Computed values

[DFT-r2SCAN] YMoN2 (Pnma) (remark: without scattering by electrons; metallic, and in good metals electrons carry most of the heat; the lattice part leaves out scattering by electrons, so may be too high): lattice thermal conductivity along a at 300 K by the Boltzmann equation in r2SCAN = 21.21 W/(m K), lattice thermal conductivity along b at 300 K by the Boltzmann equation in r2SCAN = 32.87 W/(m K), lattice thermal conductivity along c at 300 K by the Boltzmann equation in r2SCAN = 18.67 W/(m K), mean lattice thermal conductivity with one isotope of each element at 300 K by the Boltzmann equation in r2SCAN = 25.67 W/(m K), lattice thermal conductivity in its best direction at 300 K by the Boltzmann equation in r2SCAN = 32.87 W/(m K)
[DFT-r2SCAN] Cd3Ti2O7 (Cmc21): lattice thermal conductivity along a at 300 K by the Boltzmann equation in r2SCAN = 2.46 W/(m K), lattice thermal conductivity along b at 300 K by the Boltzmann equation in r2SCAN = 2.59 W/(m K), lattice thermal conductivity along c at 300 K by the Boltzmann equation in r2SCAN = 2.56 W/(m K), free path beyond which half of the heat is carried at 300 K by the Boltzmann equation in r2SCAN = 28.2 nm, mean lattice thermal conductivity with one isotope of each element at 300 K by the Boltzmann equation in r2SCAN = 2.54 W/(m K), share of the heat-carrying phonons' scattering that is by four-phonon collisions at 300 K by the Boltzmann equation in r2SCAN = 12.8 %
[DFT-r2SCAN] Rb2TeS4 (C2/m): lattice thermal conductivity along a at 300 K by the Boltzmann equation in r2SCAN = 0.98 W/(m K), lattice thermal conductivity along b at 300 K by the Boltzmann equation in r2SCAN = 0.81 W/(m K), lattice thermal conductivity along c at 300 K by the Boltzmann equation in r2SCAN = 1.48 W/(m K), free path beyond which half of the heat is carried at 300 K by the Boltzmann equation in r2SCAN = 9.1 nm, mean lattice thermal conductivity with one isotope of each element at 300 K by the Boltzmann equation in r2SCAN = 0.99 W/(m K), share of the heat-carrying phonons' scattering that is by four-phonon collisions at 300 K by the Boltzmann equation in r2SCAN = 12.8 %
[r²SCAN+rVV10] ZrTeS (P3m1) (remark: without scattering by electrons): lattice thermal conductivity along a at 300 K by the Boltzmann equation in r2SCAN = 12.16 W/(m K), lattice thermal conductivity along b at 300 K by the Boltzmann equation in r2SCAN = 12.16 W/(m K), lattice thermal conductivity along c at 300 K by the Boltzmann equation in r2SCAN = 1.91 W/(m K), mean lattice thermal conductivity with one isotope of each element at 300 K by the Boltzmann equation in r2SCAN = 8.95 W/(m K), lattice thermal conductivity in its best direction at 300 K by the Boltzmann equation in r2SCAN = 12.16 W/(m K)
[DFT-r2SCAN] AgGaTe2 (I-42d): lattice thermal conductivity along a at 300 K by the Boltzmann equation in r2SCAN = 1.69 W/(m K), lattice thermal conductivity along b at 300 K by the Boltzmann equation in r2SCAN = 1.69 W/(m K), lattice thermal conductivity along c at 300 K by the Boltzmann equation in r2SCAN = 1.73 W/(m K), free path beyond which half of the heat is carried at 300 K by the Boltzmann equation in r2SCAN = 72.1 nm, mean lattice thermal conductivity with one isotope of each element at 300 K by the Boltzmann equation in r2SCAN = 1.71 W/(m K), share of the heat-carrying phonons' scattering that is by four-phonon collisions at 300 K by the Boltzmann equation in r2SCAN = 24.9 % [experiment: thermal conductivity 1 W/(m K) (chalcopyrite, 300 K)]
[DFT-r2SCAN] ordered CuIn0.5Ga0.5Se2 (I-4): lattice thermal conductivity along a at 300 K by the Boltzmann equation in r2SCAN = 6.41 W/(m K), lattice thermal conductivity along b at 300 K by the Boltzmann equation in r2SCAN = 6.41 W/(m K), lattice thermal conductivity along c at 300 K by the Boltzmann equation in r2SCAN = 6.57 W/(m K), free path beyond which half of the heat is carried at 300 K by the Boltzmann equation in r2SCAN = 261.5 nm, mean lattice thermal conductivity with one isotope of each element at 300 K by the Boltzmann equation in r2SCAN = 6.51 W/(m K), share of the heat-carrying phonons' scattering that is by four-phonon collisions at 300 K by the Boltzmann equation in r2SCAN = 15.0 %
[r²SCAN+rVV10] SrW4O12 (Im-3m) (remark: without scattering by electrons; metallic, and in good metals electrons carry most of the heat; the lattice part leaves out scattering by electrons, so may be too high): lattice thermal conductivity along a at 300 K by the Boltzmann equation in r2SCAN = 19.25 W/(m K), lattice thermal conductivity along b at 300 K by the Boltzmann equation in r2SCAN = 19.25 W/(m K), lattice thermal conductivity along c at 300 K by the Boltzmann equation in r2SCAN = 19.25 W/(m K), mean lattice thermal conductivity with one isotope of each element at 300 K by the Boltzmann equation in r2SCAN = 19.34 W/(m K), lattice thermal conductivity in its best direction at 300 K by the Boltzmann equation in r2SCAN = 19.25 W/(m K)
[DFT-r2SCAN] rhombohedral Al4C3 (R-3m): lattice thermal conductivity along a at 300 K by the Boltzmann equation in r2SCAN = 28.52 W/(m K), lattice thermal conductivity along b at 300 K by the Boltzmann equation in r2SCAN = 28.52 W/(m K), lattice thermal conductivity along c at 300 K by the Boltzmann equation in r2SCAN = 28.22 W/(m K), free path beyond which half of the heat is carried at 300 K by the Boltzmann equation in r2SCAN = 53.9 nm, mean lattice thermal conductivity with one isotope of each element at 300 K by the Boltzmann equation in r2SCAN = 28.47 W/(m K), share of the heat-carrying phonons' scattering that is by four-phonon collisions at 300 K by the Boltzmann equation in r2SCAN = 4.2 %
[r²SCAN+rVV10] In2GeS (I-42d): lattice thermal conductivity along a at 300 K by the Boltzmann equation in r2SCAN = 8.62 W/(m K), lattice thermal conductivity along b at 300 K by the Boltzmann equation in r2SCAN = 8.62 W/(m K), lattice thermal conductivity along c at 300 K by the Boltzmann equation in r2SCAN = 7.99 W/(m K), free path beyond which half of the heat is carried at 300 K by the Boltzmann equation in r2SCAN = 117.1 nm, mean lattice thermal conductivity with one isotope of each element at 300 K by the Boltzmann equation in r2SCAN = 8.52 W/(m K), share of the heat-carrying phonons' scattering that is by four-phonon collisions at 300 K by the Boltzmann equation in r2SCAN = 23.1 %
[DFT-r2SCAN] zincblende GaN: lattice thermal conductivity along a at 300 K by the Boltzmann equation in r2SCAN = 224.07 W/(m K), lattice thermal conductivity along b at 300 K by the Boltzmann equation in r2SCAN = 224.07 W/(m K), lattice thermal conductivity along c at 300 K by the Boltzmann equation in r2SCAN = 224.07 W/(m K), free path beyond which half of the heat is carried at 300 K by the Boltzmann equation in r2SCAN = 290.0 nm, mean lattice thermal conductivity with one isotope of each element at 300 K by the Boltzmann equation in r2SCAN = 322.87 W/(m K), share of the heat-carrying phonons' scattering that is by four-phonon collisions at 300 K by the Boltzmann equation in r2SCAN = 6.0 % [experiment: GaN (P63mc): thermal conductivity 2 W/(cm K) (single crystal, 1e+18 carriers per cm³, in the basal plane, 298 K, n-type, laser flash), thermal conductivity 200 W/(m K) (along c)]
[r²SCAN+rVV10] BiGeTe3 (P-31m): lattice thermal conductivity along a at 300 K by the Boltzmann equation in r2SCAN = 2.53 W/(m K), lattice thermal conductivity along b at 300 K by the Boltzmann equation in r2SCAN = 2.53 W/(m K), lattice thermal conductivity along c at 300 K by the Boltzmann equation in r2SCAN = 0.87 W/(m K), free path beyond which half of the heat is carried at 300 K by the Boltzmann equation in r2SCAN = 44.7 nm, mean lattice thermal conductivity with one isotope of each element at 300 K by the Boltzmann equation in r2SCAN = 1.99 W/(m K), share of the heat-carrying phonons' scattering that is by four-phonon collisions at 300 K by the Boltzmann equation in r2SCAN = 8.7 %
[r²SCAN+rVV10] InGeSe3 (P-31m): lattice thermal conductivity along a at 300 K by the Boltzmann equation in r2SCAN = 4.56 W/(m K), lattice thermal conductivity along b at 300 K by the Boltzmann equation in r2SCAN = 4.56 W/(m K), lattice thermal conductivity along c at 300 K by the Boltzmann equation in r2SCAN = 1.29 W/(m K), free path beyond which half of the heat is carried at 300 K by the Boltzmann equation in r2SCAN = 52.4 nm, mean lattice thermal conductivity with one isotope of each element at 300 K by the Boltzmann equation in r2SCAN = 3.50 W/(m K), share of the heat-carrying phonons' scattering that is by four-phonon collisions at 300 K by the Boltzmann equation in r2SCAN = 6.1 %
[DFT-r2SCAN] fluorite CdF2 (Fm-3m): lattice thermal conductivity along a at 300 K by the Boltzmann equation in r2SCAN = 4.46 W/(m K), lattice thermal conductivity along b at 300 K by the Boltzmann equation in r2SCAN = 4.46 W/(m K), lattice thermal conductivity along c at 300 K by the Boltzmann equation in r2SCAN = 4.46 W/(m K), free path beyond which half of the heat is carried at 300 K by the Boltzmann equation in r2SCAN = 3.4 nm, mean lattice thermal conductivity with one isotope of each element at 300 K by the Boltzmann equation in r2SCAN = 4.47 W/(m K), share of the heat-carrying phonons' scattering that is by four-phonon collisions at 300 K by the Boltzmann equation in r2SCAN = 9.0 % [experiment: thermal conductivity 4.3 W/(m K) (300 K), thermal conductivity 4.4 W/(m K) (300 K, steady-state longitudinal heat flow)]